BaSrS2O8 [P-3m1]
functional: LDA
atomic volume: 16.1 Å³ per atom

orthorhombic MoPt2Co [Cmcm, orthorhombic]
functional: MACE-MPA-0 (machine-learned potential)
atomic volume: 14.1 Å³ per atom

orthorhombic Ag2GeTe3 [Cmc21, orthorhombic], -3% biaxial strain in the (100) plane
functional: CHGNet 0.3.0 (machine-learned potential)
remark: doubtful: it relaxed to a cell whose proportions differ from the given one's by over 8%
atomic volume: 30.9 Å³ per atom

cubic Ag7Pb [Fm-3m, cubic]
functional: HSE06
atomic volume: 19.0 Å³ per atom

tetragonal Au2In4Bi [I4mm, tetragonal]
functional: r2SCAN
atomic volume: 24.1 Å³ per atom

BaCu2O2 [I41/amd], +3% uniaxial strain along [001]
functional: PBEsol
atomic volume: 16.2 Å³ per atom
measured: unstrained BaCu2O2 (I41/amd): volume = 16.48 Å³/atom (diffraction)

Mn3FeCo2Ni6 [Pmm2], -1% biaxial strain in the (001) plane
functional: MEAM (force field)
atomic volume: 11.3 Å³ per atom

trigonal Ba2SrZr2TiO9 [P-3m1, trigonal]
functional: r2SCAN
atomic volume: 13.9 Å³ per atom